First-principles data

Measurements on bulk AlSb (phase not stated) find a band gap of 1.6 eV (indirect, approximate absorption edge, optical absorption). Within HSE06@PBE, wurtzite AlSb(10-10) surface (P63mc, #186) (thickness t = 3.8 Å) is found to have a computed band gap of 2.5 eV.
Within DFT-LDA, a neutral As vacancy (next to 2 Al and 2 Ga) in GaAl4As5 (Imm2) (30-atom cell, from the pure elements) is found to have an energy of formation of 3.7 eV.
A Ge substitutional on Si in AlNaSi (P4/nmm, #129) (1/8 substitution) was studied in DFT-LDA, where its ΔE_sub equals -0.3 eV.
Within PBE+D3(BJ), a sheet of β-InSe (1-layer slab) is found to have a cleaving energy of 0.3 J m-2.
Within DFT (PBE), a neutral Si-on-Pt antisite defect in tetragonal Pt2Si (24-atom host supercell, Si-rich regime) (remark: doubtful: it includes the strain energy of another functional's geometry) is found to have an energy of formation of 1.2 eV.
Within DFT (PBEsol), In4P2AsSb(010) surface (Cm, #8) (thickness t = 8.6 Å) is found to have a mean nearest-neighbor separation of 2.577 Å, a slab thickness d between the centres of the outermost atoms of 7.622 Å and a minimum atomic pair distance r_min of 2.523 Å.
MgH2WO5 (P-1) was studied in MACE-MPA-0 (machine-learned potential), where its mean atomic volume equals 13 Å^3/atom.
Within DFT (PBEsol), Pd3SnCd4Li8 (Pm-3m, #221) is found to have a density of 6.327 g/cm³, a mean nearest-neighbor separation of 2.678 Å, an a of 6.279 Å, an average distance from Pd to its 8 nearest neighbors of 2.693 Å and an average distance from Sn to its 8 nearest neighbors of 2.801 Å.
Al3GaP4 (P-43m) was studied in HSE06@PBE, where its computed band gap equals 2.3 eV.
A Ba substitutional on Rb in MnRb2S2 (Ibam, #72) (25% Ba-doped) was studied in DFT (PBE), where its total spin moment ms of the cell equals 9 Bohr magnetons and its highest spin moment of any atom equals 3.761 Bohr magnetons.
A neutral Te vacancy defect (site 1 of 3) in MoVSTe3 (P3m1, #156) (24 atoms per supercell) was studied in rVV10, where its D(E) averaged from about 0.4 eV below to about 0.4 eV above EF equals 0.463 states/eV per atom, its total spin moment ms of the cell equals 0.082 Bohr magnetons and its highest spin moment of any atom equals 0.313 Bohr magnetons.
In experiments on C (P63/mmc), the work function is 4.8 eV (film, 7 layers, Kelvin probe force microscopy in ultra-high vacuum). Within DFT-LDA, a sheet of rhombohedral graphite (C) (R-3m, #166) (3-layer) (remark: doubtful) is found to have a workfunction of 4.5 eV.
Within PBE+D3(BJ), a neutral Ti-on-P antisite defect in TiPBr (P3m1, #156) (27 atoms per supercell) is found to have a computed width of the largest electronic gap close to EF of 0.329 eV and a computed occupied-unoccupied gap of 0.000 eV.
Within DFT-LDA, alpha-NiS (P63/mmc) is found to have a D(E) averaged from about 0.2 eV below to about 0.2 eV above EF of 0.603 states/eV per atom and an average vF of 3.582 10⁵ m/s.
Within SevenNet-l3i5 (machine-learned potential), a neutral F interstitial in wurtzite AlP (P63mc) (36-atom cell, P-rich) is found to have an energy of formation of -2.7 eV.
A neutral As-on-Sb antisite defect in AlInAsSb (R3m, #160) (28-atom cell, chemical potentials of the pure elements) was studied in PET-OMat-S (machine-learned potential), where its energy of formation equals -0.4 eV.
Cd2SSe(11-20) surface (P3m1, #156) (thickness t = 4.2 Å) was studied in PET-MAD-S 1.6 (machine-learned potential), where its surface energy σ equals 0.3 J m-2.
A neutral Hf vacancy in Pb2HfTiO6 (P4mm) (40-atom cell, from the pure elements) was studied in PW91 (remark: doubtful: it includes the strain energy of another functional's geometry), where its energy of formation equals 14.5 eV.
Al3In2P4As(11-20) surface (R3m, #160) (thickness t = 4.0 Å) was studied in DFT (PBEsol), where its mean nearest-neighbor separation equals 2.354 Å, its slab thickness d between the centres of the outermost atoms equals 2.634 Å and its minimum atomic pair distance r_min equals 2.295 Å.
AgSrSeF (P4/nmm, #129) was studied in SevenNet-0 (machine-learned potential), where its bulk modulus equals 52 GPa.
A neutral S vacancy defect in a sheet of WS2 (36 atoms per supercell) was studied in DFT (PBEsol), where its ionization energy equals 5.8 eV.
An Ag substitutional on Ge in MgGePb2N4 (I-4, #82) (1/4 substitution) was studied in PBE+D3, where its D(E) averaged from about 0.4 eV below to about 0.4 eV above EF equals 0.273 states/eV per atom.
Cd4TeS3 (P-43m, #215) was studied in Stillinger-Weber (force field), where its mean atomic volume equals 27 Å^3/atom.
A Ga substitutional on Au in AuInSb2 (P3m1, #156) (1/9 substitution) was studied in DFT (PBEsol), where its D(E) averaged from about 0.4 eV below to about 0.4 eV above EF equals 0.541 states/eV per atom.